HgCdSeS in R3m, rhombohedral
functional: r2SCAN+rVV10
bulk modulus: 58 GPa

PS2 in P21, monoclinic
functional: r2SCAN+rVV10
bulk modulus: 15 GPa

barium silver scandium oxide Ba2AgScO4 in P4/mmm, tetragonal
functional: r²SCAN
bulk modulus: 91 GPa

Sr6Y3Cu8FeO22 in P2/m, monoclinic
functional: r2SCAN+U
bulk modulus: 141 GPa

CaAu3Si in P4/nmm
functional: r²SCAN
bulk modulus: 94 GPa

MnP-type PdSi
functional: r²SCAN
bulk modulus: 163 GPa

defect chalcopyrite ZnGa2Te4
functional: r2SCAN+rVV10
bulk modulus: 37 GPa
lab value: ZnGa2Te4 (alloy, I-42m): bulk modulus 39.8 GPa (295 K, diamond-anvil X-ray diffraction to 12.1 GPa)

intermetallic Mn3Ni5 in Cmmm, orthorhombic
functional: r²SCAN
bulk modulus: 168 GPa

lithium gallium tin selenide LiGaSnSe4 in I-4, tetragonal
functional: r2SCAN+rVV10
bulk modulus: 29 GPa

Th4Ni2C5 in P2/m
functional: r²SCAN
bulk modulus: 152 GPa

intermetallic MgRh2Sn in Fm-3m, cubic
functional: r²SCAN
bulk modulus: 166 GPa

NaCl-type CeO
functional: r²SCAN
bulk modulus: 123 GPa